| formula | symmetry | case | experimental value | theory | result |
|---|---|---|---|---|---|
| trigonal YCdRbF₆ | P312 | - | - | HSE06 | calculated smallest direct gap 7.218 eV |
| tetragonal ZnMgO₂ | P4̄m2 | +2% [001] uniaxial strain, lateral dimensions fixed | ZnMgO2 (alloy, P63mc): band gap = 4.5 eV (film) | B3LYP | calculated smallest direct gap 4.007 eV |
| trigonal Cs₆OTe₂ | P3̄m1 | - | - | GW (G₀W₀@PBEsol) | calculated smallest direct gap 2.768 eV |
| SrCaSn2N4 | P4mm | - | - | LDA | calculated smallest direct gap 1.059 eV |
| chalcopyrite ZnGeAs2 | I-42d | +3.6% biaxial strain in the (001) plane | unstrained ZnGeAs2 (chalcopyrite, I-42d): band gap = 1.15 eV (300 K) | HSE06 | calculated smallest direct gap 0.558 eV; strain energy Es 18.85 meV per atom; avg. in-plane stress (+ = tension) 3.511 GPa |
| monoclinic InNbO₄ (indium niobate) | P2/c | - | - | HSEsol+SOC | calculated smallest direct gap 4.884 eV |
| tetragonal AlGa₂BN₄ | P4̄2m | - | - | r²SCAN | calculated smallest direct gap 3.383 eV |
| orthorhombic SiC (silicon carbide) | Pnnm | - | SiC (cubic, F-43m): smallest direct gap = 6.0 eV (300 K) | evGW@r2SCAN | calculated smallest direct gap 2.746 eV |
| monoclinic CuScCaTe₃ | P2₁/m | - | - | HSE06 | calculated smallest direct gap 0.948 eV |
| monoclinic PbCaSr₂Te₄ | P2/m | uniaxial strain ε = +1.5% along [001] | - | HSE06 | calculated smallest direct gap 2.803 eV; strain energy Es 1.182 meV per atom; uniaxial stress (tension positive) 0.714 GPa |
| tetragonal ZnCdSe₂ | P4̄m2 | ε_biax = +1% in the (001) plane | unstrained ZnCdSe2 (alloy, F-43m): band gap = 2.1 eV (experimental value quoted from Adachi's 2009 compilation) | r2SCAN0 | calculated smallest direct gap 2.760 eV |
| AlGa3P4 | P3m1 | +1.8% shear strain between [0001] and [1-100] | - | r2SCAN0 | calculated smallest direct gap 3.209 eV |
| CsRb2MgBr5 | Immm | -0.75% biaxial strain in the (100) plane | - | PBEsol+D3(BJ) | calculated smallest direct gap 3.752 eV |
| rhombohedral Al₄InP₅ | R3m | ε_biax = -0.5% in the (0001) plane | - | PBEsol | calculated smallest direct gap 2.008 eV |
| MgBeGe2P4 | I-4 | +1% biaxial strain in the (110) plane | - | HSE06 | calculated smallest direct gap 1.957 eV; strain energy Es 2.094 meV per atom; avg. in-plane stress (+ = tension) 1.693 GPa |
| monoclinic Pb₂Au₂LiNaTe₄ | P2 | uniaxial strain ε = -1% along [100] | - | GLLB-SC | calculated smallest direct gap 2.302 eV |
| cubic InAuYLi | F4̄3m | lattice parameters set to LiYAuAl values | - | M06-SX | calculated smallest direct gap 1.430 eV |
| NaLaRuH6 | F-43m | - | - | PBEsol | calculated smallest direct gap 2.383 eV |
| orthorhombic SnS (tin monosulfide) | Cmc2₁ | - | SnS (orthorhombic layered, Pnma): smallest direct gap = 1.33 eV (single crystal, 300 K, spectroscopic ellipsometry) | r2SCAN+rVV10 | calculated smallest direct gap 1.343 eV |
| trigonal ZnCdMgO₃ | P3̄m1 | -3% [0001] uniaxial strain, lateral dimensions fixed | - | HSE06 | calculated smallest direct gap 2.897 eV |
| tetragonal V₂TiCaO₈ | I4̄m2 | lattice parameters set to CaZrV₂O₈ values | - | HSE06 | calculated smallest direct gap 2.944 eV |
| Ga3B2P5 | R3m | on the lattice of Ga3B2As5 | - | HSE06 | calculated smallest direct gap 1.361 eV |
| 1T-platinum disulfide | - | ε_biax = -1.5% in the (101̄0) plane | - | HSE06+D3 | calculated smallest direct gap 1.662 eV |
| orthorhombic Sn₂HfGeO₈ | Cmmm | - | - | PBEsol | calculated smallest direct gap 1.753 eV |
| trigonal Al₄Ga₂AsSb₅ | P3m1 | - | - | r2SCAN+SOC | calculated smallest direct gap 0.425 eV |
| orthorhombic Cs₂Se (cesium selenide) | Fdd2 | - | - | RS-DDH | calculated smallest direct gap 3.811 eV |
| fluorite-type SrCl2 | Fm-3m | -1.6% uniaxial strain along [110] | unstrained SrCl2 (Fm-3m): band gap = 7.5 eV | HISS+SOC | calculated smallest direct gap 7.434 eV |
| tetragonal Al₃In₂As₅ | I4̄m2 | lattice parameters set to Ga₂Al₃As₅ values | - | DD-PBE0+SOC | calculated smallest direct gap 1.602 eV |
| kesterite-type copper zinc germanium selenide | - | - | band gap = 1.38 eV (powder, diffuse reflectance) | HSE06 | calculated smallest direct gap 1.049 eV |
| B1 beryllium oxide | - | - | BeO (P63mc): band gap = 10.6 eV | GW (G₀W₀@HSE06) | calculated smallest direct gap 11.85 eV |
| Mg3STe2 | P-3m1 | +2% biaxial strain in the (10-10) plane | - | DD-r2SCANH | calculated smallest direct gap 2.355 eV |
| orthorhombic H₂HgNCl | Pmma | - | - | evGW@r2SCAN | calculated smallest direct gap 5.616 eV |